Compound & Space group & System & Functional & Remark & Result & experiment \\
\hline
YPd4AuAl2 & I4/mmm & - & r²SCAN & - & rigidity modulus 57.1 GPa; Young's modulus 151 GPa & - \\
ordered CdTe$_{0.5}$Se$_{0.5}$ & R3m, #160 & - & DD-r²SCANH with spin-orbit coupling & - & calculated band gap E$_g$ 1.1 eV & - \\
AsCoFe$_2$ & F$\bar{4}$3m, #216 & - & r²SCAN & - & atomic volume 12 Å³ per atom & - \\
NiO$_3$V & Cc, #9 & - & r²SCAN+U & - & atomic volume 10 Å³ per atom & - \\
CsF$_6$Ni$_2$ & Fd$\bar{3}$m, #227 & - & r²SCAN+U & - & J$_s$ 0.27 T; magnitude of the spin polarisation P at the Fermi energy 100 %; energy advantage of parallel spin alignment over the best alternative arrangement 29.2 meV per magnetic atom & - \\
I$_8$Pt & C2/m, #12 & - & r²SCAN+D4 & - & net spin moment 0.0 Bohr magnetons per atom & - \\
lithium nitridoferrate(III) & Ibam, #72 & - & r²SCAN+rVV10 & - & atomic volume 9 Å³ per atom & - \\
SbBr3 & Pnma & - & r²SCAN+rVV10 & - & calculated band gap E$_g$ 3.3 eV & - \\
Mg2FeAl3S8 & Imm2 & - & r²SCAN & - & atomic volume 19 Å³ per atom & - \\
Al$_4$GdLi & F$\bar{4}$3m, #216 & - & r²SCAN & - & ρ$_{calc}$ 3.86 g/cm3; formation energy with respect to competing phases 87 meV atom⁻¹; cohesive energy E$_c$ 3.61 eV per atom; density of states at the Fermi level 0.42 per eV per atom & - \\
T′-phase CuEu$_2$O$_4$ & - & - & r²SCAN & - & net spin moment 0.0 Bohr magnetons per atom & - \\
HMo$_2$ & P$\bar{3}$m1, #164 & - & r²SCAN & - & ρ$_{calc}$ 9.55 g/cm3; formation energy with respect to competing phases 216 meV atom⁻¹; cohesive energy E$_c$ 4.32 eV per atom; density of states at the Fermi level 0.85 per eV per atom & - \\
CuFeO$_4$Si & I$\bar{4}$, #82 & - & r²SCAN+rVV10 & - & energy advantage of parallel spin alignment over the best alternative arrangement 8 meV per magnetic atom & - \\
MnO$_3$Tc & R$\bar{3}$, #148 & - & HSE & - & calculated E$_g$^dir 2.97 eV; ρ$_{calc}$ 5.91 g/cm3; formation energy with respect to competing phases -9 meV atom⁻¹ & - \\
Ni3S2 & Pc & - & r²SCAN & - & calculated band gap E$_g$ 0.0 eV & Ni3S2 (R32): band gap = 0 eV (a metal, no gap) \\
BeIn$_2$O$_4$ & Fd$\bar{3}$m, #227 & - & GGA-PBE & - & ρ$_{calc}$ 6.24 g/cm3; formation energy with respect to competing phases 275 meV atom⁻¹; cohesive energy E$_c$ 4.60 eV per atom & - \\
Cs$_2$Pb$_4$Pd$_3$ & R$\bar{3}$m, #166 & - & r²SCAN & - & E$_{form}$ -0.2 eV per atom & - \\
MgMnRh$_2$ & Fm$\bar{3}$m, #225 & double counting: fixed, kelvin: 600 & PBEsol+DMFT at 600 K with a fixed double counting & - & smaller of the magnetic-ion shares of the valence and conduction band edge states in DMFT, taken as 0 when no gap exists or a wide band sets it 0.0 % & - \\
IrF3 & R-3c & - & r²SCAN+rVV10 & - & net spin moment 0.0 Bohr magnetons per atom & - \\
double perovskite yttrium nickel manganite & - & - & r²SCAN & - & net spin moment 0.5 Bohr magnetons per atom & saturation moment per atom = 0.497 μB (polycrystal, 5 K, magnetization up to 5 T) \\
ordered Mg$_{0.5}$Cd$_{0.5}$S & F$\bar{4}$3m, #216 & - & HSE & - & calculated E$_g$^dir 3.00 eV & - \\
CuP2 & P21/c & - & HSE & - & calculated E$_g$^dir 1.54 eV & - \\
CsPtTl & F$\bar{4}$3m, #216 & - & GGA-PBE & - & net spin moment 0.0 Bohr magnetons per atom & - \\
F$_6$Fe$_2$Li & C2/m, #12 & - & r²SCAN+U & the magnetic order is undecided & largest atom-resolved magnetic moment 4.04 μ_B; J$_s$ 0.11 T; energy advantage of parallel spin alignment over the best alternative arrangement -31 meV per magnetic atom & - \\